First-principles data

O2Si (space group #72), -3.6% [100] uniaxial strain | r2SCAN meta-GGA | distance from O to its farthest first-shell neighbor 1.625 Å | avg. transverse strain εT -0.094 %
2H-MoTe2 (space group P63/mmc), -1% biaxial strain in the (0001) plane | rev-vdW-DF2 | lowest ω_opt(Γ) (< 0 if imaginary) 24.70 cm-1 | isotropic average of the lattice thermal conductivity tensor at 300 K 16.14 W/(m K) | κL perpendicular to c at 300 K 22.90 W/(m K) | lattice thermal conductivity κL along c at 300 K 2.602 W/(m K) | isotropic average of the lattice thermal conductivity tensor at 300 K in the absence of isotopic disorder 17.18 W/(m K) [experiment: unstrained MoTe2 (P63/mmc): thermal conductivity = 19 W/(m K) (single crystal, in the basal plane, 300 K, beam-offset TDTR), thermal conductivity = 2.5 W/(m K) (single crystal, along c, 300 K, TDTR)]